{"formula": "L12 LuPd3", "xc": "DFT-PBE", "V/N [A^3/atom]": 17.1, "measured": "volume 16.35 Å³/atom (diffraction)"}
{"formula": "MgCN2", "sg": "R-3m", "xc": "DFT-PBEsol", "V/N [A^3/atom]": 10.8}
{"formula": "AlN", "case": "+1% (0001) biaxial strain", "xc": "PET-MAD-S 1.6 (machine-learned potential)", "V/N [A^3/atom]": 10.6, "measured": "unstrained AlN (P63mc): volume 10.43 Å³/atom (diffraction)"}
{"formula": "AlB2-type ZrB2", "sg": "P6/mmm", "case": "pressure: 10 GPa", "xc": "PET-OMAD-S (machine-learned potential)", "V/N [A^3/atom]": 9.7, "measured": "ZrB2 (P6/mmm) at ambient pressure: volume 10.18 Å³/atom (diffraction)"}
{"formula": "2H-SnS2", "sg": "P-3m1", "case": "-1.5% biaxial strain in the (0001) plane", "xc": "PBE+D3", "V/N [A^3/atom]": 22.9}
{"formula": "CsCl-type IrAl", "case": "pressure: 8 GPa", "xc": "DFT-PBEsol", "V/N [A^3/atom]": 13.0}
{"formula": "TaW2", "sg": "P-3m1", "xc": "PET-OMat-S (machine-learned potential)", "V/N [A^3/atom]": 16.7}
{"formula": "ordered Sn0.5Si0.5O2", "sg": "I41md", "xc": "DFT (LDA)", "V/N [A^3/atom]": 9.8}
{"formula": "cubic antiperovskite Ca3NSb", "xc": "DFT-PBEsol", "V/N [A^3/atom]": 22.3, "measured": "volume 22.87 Å³/atom (diffraction)"}
{"formula": "B1 LiCl", "case": "pressure: 4 GPa", "xc": "PET-MAD-S 1.6+D3(BJ) (machine-learned potential)", "V/N [A^3/atom]": 14.8, "measured": "LiCl (Fm-3m) at ambient pressure: volume 17.00 Å³/atom (diffraction)"}
{"formula": "beta-PbF2", "case": "pressure: 10 GPa", "xc": "PET-OMAD-S (machine-learned potential)", "V/N [A^3/atom]": 15.4, "measured": "PbF2 (Fm-3m) at ambient pressure: volume 18.02 Å³/atom (diffraction)"}
{"formula": "wurtzite BN", "case": "pressure: 16 GPa", "xc": "PET-OMAD-S (machine-learned potential)", "V/N [A^3/atom]": 5.6, "measured": "BN (F-43m) at ambient pressure: volume 5.91 Å³/atom (diffraction)"}
{"formula": "zinc-blende GaP", "sg": "F-43m", "case": "+2.4% biaxial strain in the (001) plane", "xc": "PET-OMAD-S (machine-learned potential)", "V/N [A^3/atom]": 20.6, "measured": "unstrained GaP (F-43m): volume 20.24 Å³/atom (diffraction)"}
{"formula": "Na2Te", "sg": "Fm-3m", "xc": "DFT-PBEsol", "V/N [A^3/atom]": 31.8, "measured": "volume 32.60 Å³/atom (diffraction)"}
{"formula": "ordered Ba0.75Sr0.25O", "sg": "Pm-3m", "xc": "PET-OMAD-S (machine-learned potential)", "V/N [A^3/atom]": 20.0}
{"formula": "ScAlN2", "sg": "R3m", "xc": "DFT-PBE", "V/N [A^3/atom]": 12.6}
{"formula": "GaBAs2", "sg": "P-4m2", "xc": "PET-MAD-S 1.6 (machine-learned potential)", "V/N [A^3/atom]": 17.9}
{"formula": "AlB2-type YB2", "sg": "P6/mmm", "xc": "DFT-r2SCAN", "V/N [A^3/atom]": 12.1, "measured": "volume 11.98 Å³/atom (diffraction)"}
{"formula": "zinc-blende BeS", "sg": "F-43m", "xc": "DFT-PBEsol", "V/N [A^3/atom]": 14.3}
{"formula": "BaGaSnH", "sg": "P3m1", "xc": "MACE-MPA-0 (machine-learned potential)", "V/N [A^3/atom]": 24.3}
{"formula": "Au", "xc": "vdW-DF-cx", "V/N [A^3/atom]": 17.5, "measured": "volume 16.96 Å³/atom (diffraction)"}
{"formula": "hcp Ag", "case": "-0.5% (0001) biaxial strain", "xc": "PET-MAD-S 1.6 (machine-learned potential)", "V/N [A^3/atom]": 17.4, "measured": "unstrained Ag (P63/mmc): volume 17.81 Å³/atom (diffraction)"}
{"formula": "Pt", "sg": "Fm-3m", "case": "at 5 GPa", "xc": "WC", "V/N [A^3/atom]": 14.9, "measured": "Pt (Fm-3m) at ambient pressure: volume 15.09 Å³/atom (diffraction)"}
{"formula": "omega-phase Ti", "case": "-1.5% (0001) biaxial strain", "xc": "DFT-PBEsol", "V/N [A^3/atom]": 16.1, "measured": "unstrained Ti (P63/mmc): volume 17.66 Å³/atom (diffraction)"}
{"formula": "VNbCO", "sg": "P3m1", "xc": "DFT-PBEsol", "V/N [A^3/atom]": 9.9}
{"formula": "calcite-type LuBO3", "xc": "DFT-PBEsol", "V/N [A^3/atom]": 11.2, "measured": "volume 11.31 Å³/atom (diffraction)"}
{"formula": "anatase TiO2", "xc": "DFT-PBEsol", "V/N [A^3/atom]": 11.3, "measured": "volume 11.37 Å³/atom (298 K, diffraction)"}
{"formula": "GaAs", "case": "pressure: 4 GPa", "xc": "PET-OMAD-S (machine-learned potential)", "V/N [A^3/atom]": 21.5, "measured": "GaAs (F-43m) at ambient pressure: volume 22.59 Å³/atom (diffraction)"}
{"formula": "rock-salt RbI", "xc": "DFT-PBEsol", "V/N [A^3/atom]": 48.6, "measured": "volume 49.47 Å³/atom (diffraction)"}
{"formula": "L12 ScAl3", "sg": "Pm-3m", "case": "pressure: 15 GPa", "xc": "PET-OMAD-S (machine-learned potential)", "V/N [A^3/atom]": 14.7}
{"formula": "B3 ZnO", "case": "under uniaxial strain of -4.5% in the [111] direction", "xc": "Tersoff (force field)", "V/N [A^3/atom]": 11.6, "measured": "unstrained ZnO (P63mc): volume 11.90 Å³/atom (298 K, diffraction)"}
{"formula": "CsCl-type RhAl", "case": "under uniaxial strain of -1.5% in the [111] direction", "xc": "DFT-PBEsol", "V/N [A^3/atom]": 13.0}